Simulation summary

PET-OMat-S (machine-learned potential) predicts that InGaSb<sub>2</sub> (indium gallium antimonide) (Cm) has an atomic volume of 33.3 Å³/atom.
DFT-LDA gives the Cr-Fe-Pd compound CrFePd<sub>6</sub> (I4mm) (uniaxial strain ∥ [110]: +0.75%) (remark: doubtful: the cells may be in different spin or electronic states, so their differences needn't come from the stated change) an atomic volume of 13.7 Å³/atom.
PBE+D3(BJ) gives Sn<sub>3</sub>ZrSe<sub>6</sub>Te<sub>2</sub> (Pm) an atomic volume of 26.9 Å³/atom.
r2SCAN meta-GGA gives Hg2Mg2S3Se (P3m1) an atomic volume of 25.2 Å³/atom.
DFT (PBEsol) gives CoMnCSe (Pmn21) an atomic volume of 12.0 Å³/atom.
LAK predicts that cubic SrRuO<sub>3</sub> (remark: doubtful) has an atomic volume of 12.7 Å³/atom. When SrRuO3 (Pnma) is measured, the volume is 12.08 Å³/atom (diffraction).
PET-OMat-S (machine-learned potential) predicts that MgZnO2 (P3m1) has an atomic volume of 12.3 Å³/atom.
SevenNet-0+D3(BJ) (machine-learned potential) predicts that Sb<sub>3</sub>As<sub>5</sub>O<sub>12</sub> (P1) has an atomic volume of 16.2 Å³/atom.
DFT (PBE) gives TaWO4 (Cmmm) an atomic volume of 11.6 Å³/atom.
r2SCAN meta-GGA predicts that tetragonal BaTiO3 (P4mm) has an atomic volume of 12.9 Å³/atom. In experiments on BaTiO3 (P4mm), the volume is 12.86 Å³/atom (diffraction).
DFT (PBEsol) gives 4H-Si (P6<sub>3</sub>/mmc) an atomic volume of 20.1 Å³/atom. When Si (Fd-3m) is measured, the volume is 20.02 Å³/atom (298 K, diffraction).
PET-OMAD-S (machine-learned potential) predicts that Si5C4Ge (Cm) (+0.5% uniaxial strain along [100]) has an atomic volume of 12.0 Å³/atom.
DFT-LDA predicts that Ge<sub>5</sub>Sn (I-4m2) has an atomic volume of 24.4 Å³/atom.
MACE-MPA-0 (machine-learned potential) gives tetragonal Sr2HfRuO6 (No. 124) an atomic volume of 13.3 Å³/atom.
DFT (PBE) predicts that ScNb<sub>2</sub>VB<sub>4</sub> (scandium niobium vanadium boride) (P1) (P1-ordered, unlike-pair fraction 50%) has an atomic volume of 11.2 Å³/atom.
DFT (PBE) gives cubic Ba2SnRuO6 (No. 225) an atomic volume of 14.0 Å³/atom.